Task: estimate the DFT (PBEsol) result for Co5Al3 in P3m1.
Answer: ρ 6.619 g/cm^3, mean nearest-neighbour distance 2.429 Å, unit-cell edge length a 2.619 Å, c-axis lattice parameter 15.86 Å and Co-site bond length averaged over the 12 nearest neighbours 2.530 Å

Task: estimate the HSE12s result for Os4O5 in Cmcm (on the lattice of Fe4O5).
Answer: calculated bandgap 0.0 eV

Q: What does SevenNet-0 (machine-learned potential) give for ordered Al$_{0.2}$In$_{0.4}$Ga$_{0.4}$N in Immm, No. 71 (remark: without LO-TO splitting)?
A: The highest optical phonon frequency at Γ is 583 cm⁻¹.

Task: estimate the AM05 result for Hf$_{3}$SiO$_{8}$ in I$\bar{4}$2m, No. 121.
Answer: calculated minimum vertical band gap 4.714 eV

Task: estimate the r2SCAN meta-GGA result for Ag5Mg3 in C2/m.
Answer: DOS within ~0.2 eV of E$_{F}$ 0.278 states/eV per atom

Task: estimate the DFT (PBEsol) result for RuCo$_{4}$NiGa$_{2}$ in R$\bar{3}$m, No. 166.
Answer: DOS within ~0.2 eV of E$_{F}$ 0.834 states/eV per atom, degree of spin polarisation around E$_{F}$ -44.11 % and largest atomic spin magnetic moment 1.308 μB

Q: What does DFT-LDA give for 6R-TaS$_{2}$ in R3m, No. 160 (uniaxially strained by -0.8% along [1$\bar{1}$00])?
A: The calculated bandgap is 0.0 eV.

Task: estimate the DFT (PBEsol) result for TiCuFeAl in F$\bar{4}$3m, No. 216.
Answer: DOS within ~0.2 eV of E$_{F}$ 0.784 states/eV per atom, mean Fermi speed 3.233 10⁵ m/s, VRH shear modulus G 68.45 GPa, isotropic Young's modulus in the Voigt–Reuss–Hill (VRH) scheme 181.6 GPa, elastic stiffness coefficient c$_{11}$ 224.4 GPa and elastic stiffness coefficient c$_{12}$ 150.0 GPa

Task: estimate the MACE-MPA-0 (machine-learned potential) result for Mo$_{4}$CrMn$_{3}$ in P4/mmm, No. 123 ((001) biaxial strain, ε$_{∥}$ = +3%, ε$_{⊥}$ = 0).
Answer: strain energy 31.98 meV/atom and half-trace of the in-plane stress tensor (compression negative) 11.50 GPa

Q: What does r2SCAN meta-GGA give for CrHgO$_{2}$ in R$\bar{3}$m, No. 166 (↑↓↑↓ spin order)?
A: The calculated bandgap is 0.0 eV.

Task: estimate the r2SCAN meta-GGA result for Ag4In3SbO4S4 in I4mm.
Answer: ΔE$_{f}$ -0.7 eV/atom

Task: estimate the r2SCAN meta-GGA result for Y2O2Te in I4/mmm.
Answer: average volume per atom 19 Å³ per atom

Task: estimate the QSGW result for Li2HgSiS2Se2 in Fmm2.
Answer: calculated bandgap 3.1 eV

Q: What does r2SCAN+D3(BJ)-ATM give for C4H10N4Se2 in P-1 (at 4 GPa) (remark: doubtful)?
A: The directional harmonic mean hole mass ⟨1/m$_{h}$*⟩⁻¹ is 1.473 m₀.

Q: What does r2SCAN meta-GGA give for CaTl$_{2}$Bi$_{2}$ in I4/mmm, No. 139?
A: The average volume per atom is 34 Å³ per atom.

Task: estimate the WC result for MgHgGe2P4 in I-4 (-1.2% uniaxial strain along [001]).
Answer: directional harmonic mean hole mass ⟨1/m$_{h}$*⟩⁻¹ 0.236 m₀

Q: What does DD-r2SCANH give for ordered NbCoSi$_{0.5}$Ge$_{0.5}$ in P$\bar{4}$m2, No. 115 (uniaxially strained by -1.2% along [001])?
A: The calculated minimum vertical band gap is 1.696 eV.

In the lab, Xe (Fm-3m) shows a band gap of 9.3 eV (exciton series limit in absorption and reflection).
Task: estimate the HISS result for Xe in P6$_{3}$/mmc, No. 194.
Answer: calculated minimum vertical band gap 7.856 eV

Task: estimate the MACE-MPA-0 (machine-learned potential) result for LaGeNO2 in Pmma.
Answer: compression modulus 165 GPa

Q: What does HSE06 hybrid DFT give for Ba$_{2}$SO in Pnnm, No. 58?
A: The calculated bandgap is 3.1 eV.

Q: What does DFT (PBEsol) give for Sr3CaO4 in Pm-3m?
A: The average volume per atom is 16 Å³ per atom.

Task: estimate the PET-MAD-S 1.6 (machine-learned potential) result for La$_{4}$GeAsTe$_{2}$ in P2/m, No. 10 (+1% biaxial strain parallel to (010)).
Answer: average volume per atom 33 Å³ per atom

Task: estimate the BEEF-vdW result for Cs$_{2}$CuAuC$_{4}$ in P4/mmm, No. 123.
Answer: lowest zone-centre optic mode frequency (negative when imaginary) 30.65 cm⁻¹

As measured, SiO2 (amorphous) has an electron mass of 0.5 m_e (film, tunnelling effective mass, thermally grown thin oxide, Fowler-Nordheim tunnelling).
Q: What does r2SCAN meta-GGA give for coesite (SiO$_{2}$) in C2/c, No. 15 (-2.4% strain along the [001] axis, no transverse cell relaxation)?
A: The electron effective mass is 0.47 m₀.